Computed values

With PBEsol, we obtain for ScVH₂ [Pmmm, orthorhombic] (in the unit cell of ScNbH₂) a theoretical bandgap energy of 0.0 eV.

With PBE, we obtain for ScVC₂ [P6₃/mmc, hexagonal] a theoretical gap between occupied and unoccupied bands at the sampled k-points (may overestimate the band gap, reported as 0 below 0.1 eV) of 0.00 eV.

Calculations on SnGeSi₁₀ [Cm, monoclinic] with PBE yield a formation energy of 0.1 eV atom⁻¹.

With r²SCAN, we obtain for NaLi₂F₃ [I4/mmm, tetragonal] (remark: doubtful: it includes the strain energy of another functional's geometry) a formation energy of -3.0 eV atom⁻¹.

With PBEsol, we obtain for MgAg₂SiS₄ [Aem2, orthorhombic] a mass density of 3.902 g/cm^3, an avg. NN distance r_NN of 2.260 Å, a length of lattice vector a of 7.904 Å, a length of lattice vector b of 7.961 Å and a c of 10.72 Å.

With PBE0, we obtain for Cu₂InGaO₄ [P3̄m1, trigonal] (-1.2% (0001) biaxial strain) a theoretical bandgap energy of 2.5 eV.

Calculations on Sr2HfZrO6 [Pmm2] with PBEsol yield a mass density of 6.406 g/cm^3, an avg. NN distance r_NN of 2.162 Å, a length of lattice vector a of 4.106 Å, a length of lattice vector b of 8.217 Å, a c of 4.156 Å and an average distance from the Zr site to its 6 nearest neighbors of 2.070 Å.

Calculations on NbMoCN [P3m1, trigonal] with PBEsol yield an average volume per atom of 10 Å^3/atom.

With SCAN, we obtain for Zr2Si3C2Ge3 [R3m] a mean density of states in a window of roughly ±0.2 eV centred on E_F of 0.568 states/eV per atom.

Calculations on BaSb2 [P6/mmm] with r2SCAN+D3(BJ) yield a mean density of states in a window of roughly ±0.2 eV centred on E_F of 0.546 states/eV per atom and an average electron speed at the Fermi level of 4.758 10⁵ m/s.

With PET-OMAD-S (machine-learned potential), we obtain for La₃Ge₂N₃O₄ [I4̄m2, tetragonal] a polycrystalline shear modulus in the Voigt-Reuss-Hill approximation of 104.8 GPa, a Hill Young's modulus E_H of 268.1 GPa, a c11 of 336.7 GPa, a c12 of 137.6 GPa, a c13 of 135.6 GPa and a c33 of 330.6 GPa.

Calculations on NdSH [P4/nmm, tetragonal] with LDA (VWN) yield a magnetization M of 1.0 μ_B/atom.

Calculations on NaCuSe [P4/nmm, tetragonal] (ε_[110] = -1%, uniaxial) with PBEsol yield an average volume per atom of 18 Å^3/atom. In experiments on unstrained NaCuSe (P4/nmm), the volume is 19.11 Å³/atom (diffraction).

With PBE, we obtain for TiSiO₄ [Cmmm, orthorhombic] an average electron effective mass of 0.83 m₀.

With WC, we obtain for Cu a mean density of states in a window of roughly ±0.2 eV centred on E_F of 0.297 states/eV per atom and an average electron speed at the Fermi level of 10.91 10⁵ m/s.

Calculations on La2ScAlO6 [P4/mmm] with LDA yield an average volume per atom of 12 Å^3/atom.

Calculations on Mo2S3Se [Pmn21] (-3% biaxial strain in the (010) plane) with PET-MAD-S 1.6+D3(BJ) (machine-learned potential) yield an average volume per atom of 18 Å^3/atom.

Calculations on Mg5Hg2SeTe6 [Imm2] with r²SCAN yield an average electron effective mass of 0.17 m₀.

With PBEsol, we obtain for Ga₄PAs₂Sb [Pm, monoclinic] a formation energy of -0.2 eV atom⁻¹.

With LDA, we obtain for Cr₂Te₃ [R3̄, rhombohedral] (ε_[0001] = +3.6%, uniaxial) a length of lattice vector a of 6.570 Å, a c of 17.72 Å, a mass density of 7.322 g/cm^3, an avg. NN distance r_NN of 2.652 Å, a shortest Te nearest-neighbour distance of 2.647 Å and a maximum distance from Te to its first-shell neighbors of 2.670 Å. Measurements on unstrained Cr2Te3 (P-31c) find a density of 7 g/cm³.

Calculations on Ta₅W₅N₁₂ [P321, trigonal] (applied [112̄0]–[11̄00] shear of +4.5%) with PBE yield a mean density of states in a window of roughly ±0.4 eV centred on E_F of 0.321 states/eV per atom.

With LDA, we obtain for InGa₄ScN₆ [Cm, monoclinic] (in the unit cell of InGa₄AlN₆) a theoretical direct gap E_g,dir of 1.926 eV.

Calculations on spinel MgV2O4 [Fd-3m] with CHGNet 0.3.0 (machine-learned potential) (remark: not the ground state) yield a polycrystalline shear modulus in the Voigt-Reuss-Hill approximation of 19.72 GPa, a Hill Young's modulus E_H of 55.65 GPa, a c11 of 116.0 GPa, a c12 of 98.73 GPa, a c44 of 33.93 GPa and a Poisson's ratio (Hill) of 0.411.

Calculations on tetragonal scheelite NaO₄I (-3% (001) biaxial strain) with PBE yield a softest optical mode frequency at q = 0 (negative if unstable) of 77.14 cm-1, an average high-frequency dielectric constant of 3.186 and a direction-averaged n(0) of 1.785. In the lab, unstrained NaO4I (I41/a) shows a refractive index of 1.743 (powder, at 589 nm, along c, grain immersion in white light).

With PBE, we obtain for Ta₃NbO₁₀ [Pm, monoclinic] (under an applied pressure of 15 GPa) a directionally averaged hole effective mass (harmonic mean) of 1.829 m₀.

Calculations on YAlN2 [R-3m] with PBEsol (remark: doubtful: it includes the strain energy of another functional's geometry) yield a formation energy of -1.4 eV atom⁻¹.

With PBEsol, we obtain for an atomically thin sheet of SnBiInTe₄ (+1.5% in-plane biaxial strain) (remark: doubtful) an IP of 4.9 eV.

Calculations on K4CoO3 [Cc] with PBE+U yield an average volume per atom of 21 Å^3/atom.

With vdW-DF-cx, we obtain for ZrN [Fm3̄m, cubic] (in the unit cell of TiN) a bulk modulus B_0 of 643 GPa. Measurements on unstrained ZrN (cubic rocksalt, Fm-3m) find a bulk modulus of 249 GPa.

Calculations on YFe3GaBi [P-6m2] (-1.5% uniaxial strain along [1-100]) with SevenNet-0 (machine-learned potential) yield a strain energy per atom of 1.255 meV/atom and a uniaxial stress (tension positive) of -1.537 GPa.

With r²SCAN, we obtain for CsO3Cl [Pnma] (+1.2% biaxial strain in the (001) plane) a length of lattice vector a of 14.21 Å, a length of lattice vector b of 6.086 Å, a c of 5.131 Å, a mass density of 3.239 g/cm^3, an avg. NN distance r_NN of 1.820 Å and a shortest Cs nearest-neighbour distance of 3.142 Å. As measured, unstrained CsO3Cl (R3m) has a density of 3.57 g/cm³.

With SevenNet-0 (machine-learned potential), we obtain for Pd₂LiBi [Pm3̄m, cubic] a formation energy of -0.4 eV atom⁻¹.